DFT results

Task: estimate the r2SCAN+U result for UNaRb2F8 [I-4m2].
Answer: mean atomic volume 17.5 Å³ per atom

Q: What does r2SCAN give for InCuFrF6 [Imma]?
A: The average Bader volume of Fr is 43.1 Å3, the average Bader volume of Cu is 8.7 Å3, the average Bader volume of In is 11.2 Å3 and the average Bader volume of F is 15.4 Å3.

Q: What does r2SCAN give for SnCa7N6 [Ibam]?
A: The formation energy relative to the convex hull is 32 meV/atom, the E_coh is 4.21 eV/atom, the volumetric mass density is 3.40 g/cm³ and the formation energy with SOC is -0.879 eV/atom.

Q: What does r2SCAN give for LaY2Ni2 [C2/c]?
A: The imaginary dielectric function ε2 (interband only) at 3 eV is 13 and the imaginary dielectric function ε2 (interband only) at 5 eV is 6.1.

In the lab, Na2CaMgP2O8 (P21/c) shows a volume of 11.32 Å³/atom (diffraction).
Task: estimate the r2SCAN result for brianite (Na2CaMgP2O8).
Answer: mean atomic volume 11.3 Å³ per atom

Task: estimate the r2SCAN result for Ca4Ni4Si3 [Cmcm].
Answer: maximum ρλ over the transport axes 187 ×10⁻¹⁶ Ω m²

Q: What does r2SCAN give for Sc3Ni3In [Cmcm]?
A: The 400–700 nm absorption cross section per volume of a sphere in water in the small-particle limit is 17 μm²/μm³ and the 700–1350 nm absorption cross section per volume of a sphere in water in the small-particle limit is 6.1 μm²/μm³.

Q: What does r2SCAN give for FePt5Cu2 [I4/mmm]?
A: The hyperbolic bandwidth is 0.00 eV and the avg. Im ε_inter for λ from 800 to 2500 nm is 68.